First-principles data

At the RPBE level, a two-dimensional crystal of InGa$_5$Te$_5$Se (in-plane strain: +1.5%, biaxial) (remark: doubtful) shows an electron affinity (EA) of 4.0 eV. At the WC level, hexagonal NbB$_2$ (+1.5% strain applied along the [1$\bar{1}$00] axis) shows a calculated E$_g$ of 0.0 eV. Measurements on unstrained NbB2 (AlB2 type, P6/mmm) find a band gap of 0 eV (a metal, no gap). According to DFT-LDA, a two-dimensional crystal of GeBi$_2$STe$_3$ has a mean 2D Young's modulus of 81.47 N/m. At the GW (G0W0 from PBE) level, rock-salt PbSe (Fm-3m) shows a calculated smallest direct gap of 0.781 eV. In the lab, it shows a smallest direct gap of 0.29 eV (rocksalt, 300 K, direct). At the GGA-PBEsol level, GaBP$_2$ (R3m) (+1% strain applied along the [0001] axis) shows a ⟨ε$_⊥$⟩ of -0.181 %. According to DFT-LDA, CuAl$_4$ (C2/m) (pressurized to 10 GPa) has a near-Fermi-level density of states (DOS, window half-width ≈ 0.2 eV) of 0.341 states/eV per atom. According to DFT-LDA, WMoSTe$_3$ (P3m1) (+2% strain applied along the [11$\bar{2}$0] axis) (remark: doubtful: the gap is so narrow that the bands may be inverted) has an electron band mass of 0.57 mₑ. At the PBE+D3(BJ) level, BiSbS$_2$I$_2$ (Pmn2$_1$) shows an electron band mass of 0.33 mₑ. According to HSE06@PBE, a two-dimensional crystal of TlGaTe$_2$ (remark: doubtful) has an electron affinity (EA) of 3.8 eV. According to GGA-PBEsol, Ni$_4$TiGeO$_8$ (F$\bar{4}$3m) (remark: not the ground state) has a unit cell dimension a of 8.233 angstrom, a density of 5.752 g/cm^3 and an average nearest-neighbor distance of 1.878 angstrom. According to MACE-MPA-0 (machine-learned potential), In$_3$Ga$_2$AsSb$_4$ (R3m) has a cell volume per atom of 32 Å^3/atom. At the r²SCAN level, Cr3Ge (Pm-3m) (remark: doubtful: it includes the strain energy of another functional's geometry) shows an E$_{form}$ of 0.3 eV per atom. At the r²SCAN level, YSc$_2$GaN$_4$ (R$\bar{3}$m) (using the YSc$_2$InN$_4$ cell parameters) shows an average nearest-neighbor distance of 2.306 angstrom and an average Ga-site bond length (6 nearest neighbors) of 2.258 angstrom. According to GGA-PBE, Sr$_2$ZrTiO$_6$ (P4/mmm) (P4/mmm ordering, 67% unlike pairs) (remark: doubtful: it includes the strain energy of another functional's geometry) has a ΔE vs. Fm$\bar{3}$m order of 14.22 meV/atom. According to GGA-PBEsol, Al$_5$InSb$_4$As$_2$ (Cm) has an E$_{form}$ of -0.2 eV per atom. At the GGA-PBEsol level, Cs3ZnCl5 (I4/mcm) (-1.5% uniaxial strain along [110]) shows a ⟨ε$_⊥$⟩ of 0.374 %. At the PET-OMat-S (machine-learned potential) level, Ag2HgI4 (I-4) (+2.4% biaxial strain in the (001) plane) shows a cell volume per atom of 41 Å^3/atom. When unstrained Ag2HgI4 (I-4) is measured, the volume is 36.01 Å³/atom (diffraction). At the GGA-PBE level, K$_2$AuInI$_6$ (P4/mmm) (pressurized to 4 GPa) shows a unit cell dimension a of 5.676 angstrom, a lattice constant c of 11.39 angstrom, a density of 5.213 g/cm^3, an average nearest-neighbor distance of 3.033 angstrom, a shortest Au–neighbor distance in the first coordination shell of 2.838 angstrom and a d$_{max}$ from Au to its first coordination shell of 2.865 angstrom. According to WC, MgZn$_3$S$_2$Se$_2$ (P3m1) has a calculated smallest direct gap of 1.659 eV. According to SCAN, Pb$_2$In (I4/mmm) has a near-Fermi-level density of states (DOS, window half-width ≈ 0.2 eV) of 0.513 states/eV per atom and a mean magnitude of the group velocity on the Fermi surface of 12.20 10⁵ m/s. According to PET-OMat-S (machine-learned potential), BeFeCo$_2$ (P4/mmm) (remark: without LO-TO splitting) has a highest-frequency Γ mode without LO–TO splitting of 420 cm^-1. At the GGA-PBEsol level, Li4Cl3Br (C2/m) (+3% biaxial strain in the (001) plane) shows a calculated smallest direct gap of 5.332 eV. At the PET-OMat-S (machine-learned potential) level, ordered AlP$_{0.5}$Sb$_{0.5}$ (R3m) (ε$_{biax}$ = +2% in the (0001) plane) shows a cell volume per atom of 26 Å^3/atom. At the rSCAN level, SnO (Pmn2$_1$) (-1% strain applied along the [001] axis) shows a calculated E$_g$ of 1.6 eV. Experimentally, unstrained SnO (P4/nmm) has a band gap of 0.7 eV.